manganese distannide (space group I4/mcm, No. 140), uniaxial strain ∥ [100]: +0.5% by PET-OMat-S (machine-learned potential) => mean atomic volume 19.4 Å³/atom [experimental value: unstrained MnSn2 (I4/mcm): volume 19.94 Å³/atom (157 K, diffraction)]
Ge2 Ni5 Ru3 Si2 (space group P3m1, No. 156), biaxial ε_∥ = -0.8%, (0001) plane by r²SCAN => average DOS within approximately ±0.4 eV of the Fermi level 0.590 states/eV per atom
Co1 Na6 O4 (space group P42/nmc, No. 137) by PBE+U => magnetic moment per atom 0.27 Bohr magnetons per atom
Mo2 Sn1 Te8 Ti1 (space group C2/m, No. 12) by r²SCAN => average DOS within approximately ±0.4 eV of the Fermi level 0.544 states/eV per atom
In2TeSe, sheet, +0.75% biaxial strain in its plane by HSEsol (remark: doubtful) => electron affinity 4.17 eV
TaNbO4 (space group P21/c), +3% uniaxial strain along [100], other dimensions held by r²SCAN => average DOS within approximately ±0.4 eV of the Fermi level 0.404 states/eV per atom, ΔE vs. the undeformed cell 11.90 meV atom⁻¹, uniaxial stress σ (positive in tension) 11.02 GPa
As1 P1 Pb1 Si1 (space group R3m, No. 160), external pressure of 4 GPa by DFT-LDA => mean atomic volume 21.3 Å³/atom
O6 Sn1 Sr2 Zr1 (space group P4/m, No. 83), +1% biaxial strain parallel to (110), zero out-of-plane strain by GGA-PBEsol => average nearest-neighbour interatomic distance 2.186 Å, shortest Sn–X distance (X in the first shell) 2.051 Å, longest Sn–neighbour distance in the first coordination sphere 2.099 Å